[HSE06] SnMo2F8 (P-1): calculated band-gap energy = 3.9 eV
[HSE06+D3] cadmium chloride hydroxide (P-3m1): calculated band-gap energy = 0.0 eV
[r2SCAN] Tl2WO6 (Pbcn): D_calc = 9.46 g/cm³, E_hull (compound itself excluded from the hull) = 13 meV atom⁻¹, E_coh per atom = 4.69 eV atom⁻¹
[G0W0 from r²SCAN] SrNdGaO4 (Pna21), against: CdTe (remark: 4f levels left out): calculated G₀W₀ quasiparticle band gap = 6.11 eV
[r2SCAN] Ni6RuPt5 (Pmmm), H_i defect: binding energy (BE) of one additional H atom = -0.19 eV, volume change on inserting one H atom = 1.5 Å³, M_tot(host cell + one H atom) − M_tot(host cell) = -1.33 Bohr magnetons, net magnetic moment reduction caused by one added H atom = 1.33 Bohr magnetons
[r²SCAN+U] Gd2FeSbO7 (Imma): B0 = 185 GPa
[derived from a search for surface states (r²SCAN)] Ga4Hf3O12 (C2/m) (remark: may differ on a face or cut of like energy): semi-local surface gap normalised to the bulk value, Eg,surf/Eg,bulk = 79 %
[r²SCAN+rVV10] BiInTe (Pnma): V/N = 35 Å³ per atom
[r²SCAN+rVV10] K2C2O4·H2O (C2/c): formation energy = -1.5 eV atom⁻¹ [expt.: formation enthalpy -1646 kJ/mol for K2C2H2O5 (powder, 298.15 K, solution calorimetry)]
[r2SCAN] NaLa2Th3 (P-3m1): calculated band-gap energy = 0.0 eV
[r²SCAN+rVV10] NaFe2SbO4(SO4)2 (P-1): largest local moment = 3.87 Bohr magnetons, magnetization = 0.00 T, min(E_non-FM) − EFM = -30 meV per magnetic atom
[r2SCAN] TaVMo4 (Cmmm): formation energy = -0.1 eV atom⁻¹
[r2SCAN] Ta2Ru4SnGe (I41/amd): formation energy = -0.4 eV atom⁻¹
[r2SCAN] KHgF3 (R3c): magnetic moment per atom = 0.0 μ_B/atom
[r²SCAN+rVV10] Rb2NiTe2 (C2/m): V/N = 33 Å³ per atom
[r2SCAN] alpha-dimagnesium tricarbide: V/N = 13 Å³ per atom